DFT results

γ-VH2 (Fm-3m), W substituting for V, 1 in 16 / WC / electronic density of states near the Fermi level (within about 0.4 eV) 0.512 states/eV per atom
HgPtCl₆ (C2/m) / DFT (r2SCAN) (remark: doubtful: it includes the strain energy of another functional's geometry) / enthalpy of formation -0.62 eV/atom
Ta₃Ru₂Al(110) slab (P4/mmm), 8.4 Å thick layer / hybrid DFT (HSE06) / electronic density of states near the Fermi level (within about 0.2 eV) 0.441 states/eV per atom
BaSrPt (P3m1), (11-20) surface, 6.6 Å film / rev-vdW-DF2 / electronic density of states near the Fermi level (within about 0.2 eV) 0.432 states/eV per atom
Pb₅SnTe₆ (P2/m), neutral antisite Te on the Pb sublattice (site 2 of 3), cell size N_atoms = 24 / r²SCAN-L / computed gap between the highest occupied and lowest unoccupied levels 0.000 eV
Mg₂Y₃Au₃In(010) slab (Amm2), 13.0 Å thick layer / TASK / WF 3.12 eV
molybdenum disilicide, (001) slab, thickness ≈ 8 Å / DFT (r2SCAN) / electronic density of states near the Fermi level (within about 0.2 eV) 0.425 states/eV per atom
TaNb₅V₂C₄ (Pm), neutral antisite Ta on the Nb sublattice (site 1 of 5), 24-site supercell, all Δμ = 0 relative to the elemental phases / MACE-MPA-0 (machine-learned potential) / energy of formation -0.21 eV
cubic BaSnO3 (Pm-3m), Sc substituting for Ba, 14.3% Sc / hybrid DFT (HSE06) / computed largest gap near EF 2.388 eV / computed gap between the highest occupied and lowest unoccupied levels 0.000 eV; vs expt.: undoped BaSnO3 (cubic perovskite, Pm-3m): band gap 2.99 eV (single crystal, 300 K, optical absorption)
Ti₃Co₅B₂ (P4/mbm) / DFT (r2SCAN) / cell length a 8.354 Å / unit-cell parameter c 3.046 Å; vs expt.: a = 8.489, c = 3.038 Å (XRD)
glaserite-type Rb₃LuP₂O₈, neutral P-site vacancy, 42-site supercell, all Δμ = 0 relative to the elemental phases / hybrid DFT (HSE06) (remark: doubtful: it includes the strain energy of another functional's geometry) / energy of formation 12.83 eV
Ag₄Cu₃(001) slab (C2/m), 15.1 Å thick layer / DFT (r2SCAN) / electronic density of states near the Fermi level (within about 0.2 eV) 0.298 states/eV per atom